At the PBEsol level, hexagonal Ag1 O9 Os3 in P6/mmm shows a density ρ of 8.04 g/cm³ and a D(E_F) of 0.48 per eV per atom.
According to r²SCAN, hexagonal Ge2 Si1 Tc3 Ti3 in P-62m has an average volume per atom of 14.6 A^3/atom.
At the PBE level, tetragonal Fe2 H1 Ni2 in P4/mmm shows a density ρ of 8.03 g/cm³, a formation energy ΔE_cp relative to the most competing phases of 39 meV per atom, a cohesive energy (E_coh) of 4.34 eV/atom and a D(E_F) of 0.68 per eV per atom.
At the r2SCAN+rVV10 level, orthorhombic molybdenum tetrachloride (MoCl4) in Cmmm shows a density ρ of 3.28 g/cm³, a formation energy ΔE_cp relative to the most competing phases of 40 meV per atom, a cohesive energy (E_coh) of 3.38 eV/atom and a D(E_F) of 0.56 per eV per atom. Experiment gives MoCl4 (phase not stated) a cohesive energy of 3.37 eV per atom (heats of formation). Experiment gives MoCl4 (α, P-31c) a density of 3.192 g/cm³.
At the PBE level, hexagonal Ga1 Mg1 Y1 in P-62m shows a B_0 of 60 GPa.
According to HSE06, triclinic Hf7 O20 Ti3 in P-1 has a computed E_g^dir of 5.00 eV, a density ρ of 8.51 g/cm³ and a formation energy ΔE_cp relative to the most competing phases of 23 meV per atom.
At the r²SCAN level, tetragonal Fe1 Mn1 S2 in I-42d shows a density ρ of 3.62 g/cm³, a formation energy ΔE_cp relative to the most competing phases of 26 meV per atom and a cohesive energy (E_coh) of 4.26 eV/atom.
At the r2SCAN+rVV10 level, ThSe3 in P21/m shows a B_0 of 32 GPa.
At the r²SCAN level, orthorhombic Ba1 C2 N2 in Pnma shows an average volume per atom of 19.0 A^3/atom.
According to r2SCAN+D4, triclinic Cl3 O1 S1 in P1 has an average volume per atom of 26.3 A^3/atom.
At the r²SCAN level, KTa(PO4)2 in R-3 shows a density ρ of 3.84 g/cm³, a formation energy ΔE_cp relative to the most competing phases of 8 meV per atom and a cohesive energy (E_coh) of 5.85 eV/atom.
According to PBE, monoclinic Eu1 Rb4 Si2 Te6 in C2 has a computed E_g^dir of 0.44 eV.
At the r2SCAN+U level, rhombohedral K3 O12 U4 in R-3m shows a ΔE_f of -3.17 eV/atom.
At the HSEsol level, MgCd2WO6 in R3 shows an average volume per atom of 11.9 A^3/atom.
According to r2SCAN+U, rhombohedral Na3 Ni3 O8 Pt1 in R-3 has a computed E_g^dir of 0.42 eV.
At the HSE06 level, monoclinic K1 La1 Se4 Si1 in P21 shows a computed band gap of 2.99 eV.
According to r2SCAN+U, rhombohedral F6 Mn1 Sr1 in R-3m has a density ρ of 4.30 g/cm³ and a formation energy ΔE_cp relative to the most competing phases of -149 meV per atom. Measurements on F6 Mn1 Sr1 (R-3m) find a density of 4.43 g/cm³ (BaGeF6 type, powder, X-ray density).
According to PBE, Rb2KFeF6 in Fm-3m has a density ρ of 3.42 g/cm³, a formation energy ΔE_cp relative to the most competing phases of -8 meV per atom and a cohesive energy (E_coh) of 4.04 eV/atom.
According to PBE, Cs2Pd2CrS4 in Cmcm has an average volume per atom of 28.2 A^3/atom.
At the r²SCAN level, tetragonal F13 K1 Sb4 in I-4 shows a computed band gap of 5.29 eV.
According to the RPA on formation and cohesion (on PBEsol's orbitals), B2 LaZn has an ACFDT-RPA formation energy of -0.30 eV/atom. Experimentally, it has a formation enthalpy of -60 kJ/mol (give or take 0.053, at 298 K, by solution calorimetry in tin).
At the HSE06+D3 level, MgB4O6(OH)2 in P2 shows a computed band gap of 7.93 eV.
At the r²SCAN level, cubic Fe2 Ga1 Tc1 in Fm-3m shows an average volume per atom of 13.0 A^3/atom.
At the r2SCAN0 level, CsKCa2F6 in Imm2 shows a total magnetic moment per atom of 0.00 μ_B/atom.